Computed values

VSe2N3Cl2 in P-1 by PET-OMat-S+D3(BJ) (machine-learned potential) => atomic volume 19 Å3/atom
Fe3As in P63/mmc, (0001) surface, 10.5 Å film by DFT (PBEsol) => calculated band-gap energy 0.0 eV
titanium niobium germanide Ti4NbGe3 in I4/mcm, (101) surface plane, 4.5 Å film by DFT (PBEsol) => density of electronic states g(E) within roughly 0.2 eV on either side of the Fermi level 1.185 states/eV per atom
lithium iridium chloride Li2IrCl6 in R-3, sheet, 2 layers by r2SCAN+rVV10 => cleavage energy 0.2 J m⁻²
ordered Ge0.75Si0.25 in I-42d, neutral point defect Va_Si, 64-atom cell by r2SCAN meta-GGA => average outward displacement of the defect's nearest neighbors -0.234 Å, largest atomic shift in the host crystal 0.249 Å
intermetallic TiW in Cmme by EAM (force field) => atomic volume 17 Å3/atom
RhAsP in P2_1/c, (110) surface plane, 8.0 Å film by rev-vdW-DF2 (remark: doubtful: it includes the strain energy of another functional's geometry) => surface energy γ 1.7 J m⁻²
MoRu4Al3 in P4/mmm, neutral Al vacancy (site 2 of 3), 32-atom cell, from the pure elements by HSE06 hybrid DFT (remark: doubtful: it includes the strain energy of another functional's geometry) => defect formation energy 5.5 eV
intermetallic PdAu2Zn2 in R-3m by DFT (PBEsol) => density of electronic states g(E) within roughly 0.2 eV on either side of the Fermi level 0.220 states/eV per atom, arithmetic mean of the Voigt and Reuss shear moduli 40.20 GPa, E_Hill 110.9 GPa, single-crystal elastic constant C11 247.1 GPa, single-crystal elastic constant C12 136.9 GPa, single-crystal elastic constant C13 113.0 GPa
Sc4ZrAg3 in P4/mmm, Au substituting for Ag (14-fold site), 1 in 12 by HSE06 hybrid DFT => energy of substitution -1.2 eV
magnesium zirconium nitride MgZrN2 in I4_1/amd, (101) surface plane, 12.0 Å film by HSE06 hybrid DFT => calculated band-gap energy 2.3 eV
scandium iridium phosphide Sc2Ir5P2 in P4/mmm, point defect Ag_Ir (14-fold site), 1 in 20 by HSE06 hybrid DFT => density of electronic states g(E) within roughly 0.4 eV on either side of the Fermi level 0.201 states/eV per atom
Rb3TeF in Pm-3m by DFT (PBEsol) => bulk modulus 20 GPa
intermetallic RhPtNiGa in F-43m, (110) surface plane, 8.4 Å film by DFT (PBEsol) => magnetic moment per atom 0.3 Bohr magnetons per atom
Cu4Al2InGaO8 in C2/m by HSE06 hybrid DFT => formation energy per atom -1.7 eV/atom
cesium gold bromide Cs5AuBr4 in I4/mmm by r2SCAN+SOC (remark: doubtful: it includes the strain energy of another functional's geometry) => formation energy per atom -1.7 eV/atom
strontium niobium vanadium oxide SrNb2V2O11 in Cm, point defect Ta_V (site 1 of 2), 1 in 4 by r2SCAN meta-GGA => calculated largest energy gap near the Fermi level 2.837 eV, calculated E_LUMO − E_HOMO 2.837 eV; vs observed: undoped SrNb2V2O11 (Cm): band gap 2.01 eV (powder, UV-vis diffuse reflectance)
corundum-type V2O3 in R-3c, (11-20) surface, 9.5 Å film by HSE06 hybrid DFT => E_vac − E_VBM 4.9 eV
3R-CuGaO2, point defect Te_Cu, 14.3% Te by B3PW91 => calculated largest energy gap near the Fermi level 0.750 eV, calculated E_LUMO − E_HOMO 0.000 eV, total spin magnetic moment of the cell 0.994 Bohr magnetons, maximum spin magnetic moment on a single atom 0.280 Bohr magnetons; vs observed: undoped CuGaO2 (R-3m): band gap 2.55 eV (powder, optical absorption)
ordered Sn0.6Ge0.4 in C2, neutral point defect Va_Sn (site 6 of 6), 30-atom cell by HSEsol => density of electronic states g(E) within roughly 0.4 eV on either side of the Fermi level 0.227 states/eV per atom
palladium boride Pd2B in Pnnm, (001) surface plane, 4.7 Å film by BEEF-vdW => calculated band-gap energy 0.0 eV
intermetallic ScHfRhCo in F-43m, (110) surface plane, 4.5 Å film by HISS (remark: doubtful: it includes the strain energy of another functional's geometry) => surface energy γ 2.0 J m⁻²
cobalt aluminum chloride CoAlCl6 in C2, sheet, 3 layers by r2SCAN+rVV10 => cleavage energy 0.2 J m⁻²
ordered Cd0.4Zn0.6Se in R3m, (11-20) surface plane, 8.2 Å film by HSE06 hybrid DFT => calculated direct band gap 2.551 eV